When FeO (wüstite, NaCl type, Fm-3m) is measured, the density is 5.7 g/cm³ (iron-deficient Fe1-xO). Within r²SCAN+U, FeO [R-3m] is found to have a ρ of 4.99 g/cm3, an energy relative to competing phases of 153 meV atom⁻¹ and a density of states at the Fermi level of 0.71 per eV per atom.
Sr2Fe2O5 [P4/mmm] was studied in r²SCAN, where its net spin moment equals 0.00 μB/atom.
When Bi2 Cl1 I1 O2 (alloy, P4/nmm) is measured, the band gap is 1.86 eV (optical absorption edge). Bi2 Cl1 I1 O2 [P4mm] was studied in G0W0 with spin-orbit coupling, where its calculated bandgap equals 2.45 eV.
As1 Pt1 Y1 [P6<sub>3</sub>mc] was studied in r²SCAN, where its ρ equals 9.81 g/cm3, its energy relative to competing phases equals 14 meV atom⁻¹, its cohesive energy E<sub>c</sub> equals 5.59 eV atom⁻¹ and its density of states at the Fermi level equals 0.23 per eV per atom.
C2 Na1 O6 Sc1 [P-4m2] was studied in r²SCAN, where its cell volume per atom equals 16.2 Å3/atom.
Within r²SCAN, La2NiScO6 [P21/c] (remark: the magnetic order is undecided) is found to have a largest local moment of 0.84 Bohr magnetons, a μ_0M_s of 0.00 T and a magnetic energy difference ΔE = E<sub>other</sub> − E<sub>FM</sub> (lowest-energy other order) of 0.0 meV per magnetic atom.
Ag3 Nb1 O4 [P2/c] was studied in r²SCAN, where its E<sub>form</sub> equals -1.33 eV atom⁻¹.
hcp rhenium [P6<sub>3</sub>/mmc] was studied in GGA-PBE, where its E<sub>form</sub> equals 0.00 eV atom⁻¹.
Within r²SCAN+U, Na2MnTeO6 [P-31c] is found to have an E<sub>form</sub> of -1.77 eV atom⁻¹.
Within r²SCAN, Rh7 Sc4 Si6 [I4/mmm] is found to have a net spin moment of 0.00 μB/atom.
Within r²SCAN, As1 Mn1 Tc1 [P4/nmm] is found to have a cell volume per atom of 16.0 Å3/atom.
Within PBEsol+DMFT at 600 K, paramagnetic, Li2CrMn2As3 [R-3m] (double counting: following, kelvin: 600) is found to have an E<sub>g</sub> (DMFT, paramagnetic) of 0.0 eV, a largest persistent on-site moment along one axis in the paramagnetic DMFT solution of 4.6 Bohr magnetons and a highest DMFT-calculated instantaneous local moment along the quantization axis of 4.62 Bohr magnetons.
Within r²SCAN+rVV10, F1 H2 Lu3 Te3 [P-6m2] is found to have a ρ of 9.14 g/cm3 and a cohesive energy E<sub>c</sub> of 4.71 eV atom⁻¹.
Ta4VAs3P2 [P63/mmc] was studied in r²SCAN, where its incompressibility equals 174 GPa.
Cd1 Mg4 S5 [I-4m2] was studied in r²SCANh, where its calculated direct gap E<sub>g</sub>^dir equals 3.86 eV, its ρ equals 2.66 g/cm3 and its energy relative to competing phases equals 27 meV atom⁻¹.
Within r²SCANh, zinc blende ZnSe [F-43m] is found to have a net spin moment of 0.00 μB/atom.